First-principles data

SCAN gives ordered Zn0.75Hg0.25S in P3m1 a calculated lowest direct bandgap of 1.218 eV.
HSE06@PBE predicts that Hf3SiO8 in P2/m has a calculated lowest direct bandgap of 4.880 eV.
PBEsol predicts that ordered MoS1.5Te0.5 in P3m1 (+1.5% uniaxial strain along [0001]) has a calculated lowest direct bandgap of 1.002 eV.
HSE06 predicts that cubic SrTiO3 in Pm-3m (-3% uniaxial strain along [001], other dimensions held) has a calculated lowest direct bandgap of 3.645 eV. In the lab, unstrained SrTiO3 (cubic perovskite, Pm-3m) shows a smallest direct gap of 3.77 eV (single crystal, 300 K, spectroscopic ellipsometry).